Calculated properties

NaLi3Ti2O6 (C2/m, #12) by DFT-r2SCAN => energy above hull 19 meV/atom, cohesive energy 5.49 eV/atom, density 3.46 g/cm³
In3Ga8Sn (R3m, #160) by DFT-r2SCAN => mean Bader basin volume (In) 24.2 Å³, mean Bader basin volume (Ga) 19.5 Å³, mean Bader basin volume (Sn) 26.4 Å³
Ag7Zn3Ga2 (Fmmm, #69) by DFT-r2SCAN => states at the Fermi level 0.28 per eV per atom
FeCrO3 (R-3, #148) by GW (G0W0@r2SCAN) => calculated least direct gap 1.64 eV, calculated band gap with spin-orbit coupling 1.59 eV, distance between the two spins' valence tops 1.14 eV, distance between the two spins' conduction bottoms 1.90 eV, quasiparticle weight at valence top 0.66, quasiparticle weight at conduction bottom 0.63 [experiment: FeCrO3 (alloy, R-3c): band gap = 1.67 eV (diffuse reflectance at room temperature)]